DFT results

Compound; Symmetry; Case; Theory; Remark; Result; observed
β′-AuZn; -; at 5 GPa; DFT-PBEsol; -; volume per atom 14.8 Å^3/atom; AuZn (Pm-3m) at ambient pressure: volume 16.23 Å³/atom (diffraction)
B2 AuMg; -; at 8 GPa; DFT-PBEsol; -; "cell length a 3.180 Å; ρ 11.43 g/cc; average nearest-neighbor distance 2.754 Å; shortest Mg–neighbor distance in the first coordination shell 2.754 Å; maximum distance from Mg to its first-shell neighbors 2.754 Å; dilatation ΔV/V -6.926 %"; AuMg (CsCl type, Pm-3m) at ambient pressure: a = 3.259 Å
CoNi2Sn6; I4/mmm; -1.6% biaxial strain in the (001) plane; TPSS; -; calculated band gap E_g 0.00 eV; -
N7NbTi6; R-3m, rhombohedral; at 3 GPa; DFT-r2SCAN; -; calculated band gap E_g 0.00 eV; -
1T-PtSe2; P-3m1; +2.4% biaxial strain in the (0001) plane, other dimensions held; vdW-DF-C09; -; lowest zone-center optical phonon frequency (negative if imaginary) 152.2 1/cm; -
Al4AsPSb2; Cm, monoclinic; -; PET-OMAD-S (machine-learned potential); -; Debye temperature from elastic constants 332.5 K; -
O2PbSeZr; P4mm, tetragonal; -1% biaxial strain in the (100) plane; DFT (LDA); -; "hole effective mass m_h* harmonically averaged over directions 0.481 mₑ; energy relative to the unstrained structure 2.012 meV per atom; average in-plane stress (tensile positive) -1.605 GPa"; -
Lu2Ni12P7; P-6; -; DFT-PBE; -; "cell length a 9.001 Å; c-axis length 3.649 Å"; -
tetragonal palladous oxide; -; -; AM05; -; lowest zone-center optical phonon frequency (negative if imaginary) 154.3 1/cm; -
NbO4Ru; Cmmm, orthorhombic; -; SevenNet-l3i5 (machine-learned potential); -; "Hill shear modulus 71.15 GPa; Young's modulus E in the Hill approximation 194.2 GPa"; -
Ge2SiSn; P3m1, trigonal; +2.4% uniaxial strain along [1-100]; GFN1-xTB (tight binding); -; "energy relative to the unstrained structure 2.421 meV per atom; uniaxial normal stress (compression negative) 1.444 GPa"; -
pyrite-type CdS2; Pa-3; -; DFT-PBEsol; -; volume per atom 20.7 Å^3/atom; -
B1 potassium bromide; -; at 1 GPa; DFT-PBE; -; hole effective mass m_h* harmonically averaged over directions 1.258 mₑ; -
α-manganese monotelluride; -; +0.8% biaxial strain in the (0001) plane; WC; doubtful; DOS near E_F (about ±0.2 eV) 0.154 states/eV per atom; -
N2ScY; P4/mmm, tetragonal; -; DFT-PBEsol; -; E_form -1.89 eV/atom; -
MgSe2Zn; Cmmm, orthorhombic; -; DFT-HSE06; -; calculated band gap E_g 2.81 eV; -
Fe3C (triiron carbide); Pnma, orthorhombic; -2.4% biaxial strain in the (001) plane; PW91; -; "DOS near E_F (about ±0.4 eV) 1.016 states/eV per atom; spin polarisation in the vicinity of the Fermi level -1.76 %; maximum site-projected spin moment 1.716 Bohr magnetons"; -
melilite-type Ba2CoO7Si2; -; +3% shear strain between [110] and [001]; PET-OMat-S (machine-learned potential); -; "energy relative to the unstrained structure 1.779 meV per atom; stress in shear 1.188 GPa"; -
InN4Sc2Y; I-4m2, tetragonal; -; vdW-DF; doubtful: it includes the strain energy of another functional's geometry; E_form -1.54 eV/atom; -
O9Pb3SnTi2; P4mm, tetragonal; -; PBE+U; -; calculated band gap E_g 1.06 eV; -
Nb2O5 (diniobium pentoxide); P2/m, monoclinic; -; DFT-PBE; -; "ρ 4.519 g/cc; average nearest-neighbor distance 1.920 Å; cell length a 3.855 Å; lattice constant b 3.859 Å; c-axis length 6.784 Å; angle between the a and c axes of the conventional cell 104.5 °"; density 4.55 g/cm³ (H-Nb2O5), a = 21.08, b = 3.83, c = 19.33 Å (298 K, powder X-ray diffraction, on the paper's own axes)
GeO6Si2; C222, orthorhombic; -; DFT (LDA); -; volume per atom 14.4 Å^3/atom; -
fluorite-type Al2Cu; -; -; DFT-PBEsol; -; lowest zone-center optical phonon frequency (negative if imaginary) 267.4 1/cm; -
Se5Ta2; Cmmm, orthorhombic; at 1 GPa; DFT-PBE; -; calculated band gap E_g 0.00 eV; -
SrCuOS; Pmmm; on the lattice of CaCuOS; DFT (LDA); doubtful; DOS near E_F (about ±0.2 eV) 0.271 states/eV per atom; -
CN2Ti2V; C2/m, monoclinic; -1% biaxial strain in the (100) plane; DFT-PBEsol; -; "cell length a 5.157 Å; lattice constant b 8.779 Å; c-axis length 5.087 Å; ρ 5.698 g/cc; average nearest-neighbor distance 2.052 Å; shortest Ti–neighbor distance in the first coordination shell 2.073 Å"; -
ZrSc3N4; Pm-3m; -; PET-OMAD-S (machine-learned potential); -; bulk modulus B 207 GPa; -
Pt; Fm-3m; at 4.5 GPa; DFT-PBEsol; -; "DOS near E_F (about ±0.2 eV) 1.726 states/eV per atom; average band velocity magnitude at E_F 4.467 10⁵ m/s; direction-averaged Drude plasma frequency 9.027 eV; direction-averaged ρλ 3.407 10⁻¹⁶ Ω m²"; Pt (Fm-3m) at ambient pressure: plasma energy 6.6 eV (300 K, infrared Drude fit)
SrTiO3 (strontium titanium trioxide); R3m, rhombohedral; on the lattice of BaTiO3; DFT-r2SCAN; -; calculated band gap E_g 3.06 eV; unstrained SrTiO3 (perovskite): band gap 3.2 eV (indirect, approximate)
InNiZnZr2; Cmmm, orthorhombic; -; DFT-r2SCAN; -; DOS near E_F (about ±0.2 eV) 0.548 states/eV per atom; -
W2GeSi3; C2/m; +1% uniaxial strain along [100]; DFT-PBEsol; -; calculated band gap E_g 0.00 eV; -
SeTe3W2; P3m1, trigonal; -2.4% biaxial strain in the (0001) plane; rev-vdW-DF2; -; out-of-plane strain normal to (0001) 1.257 %; -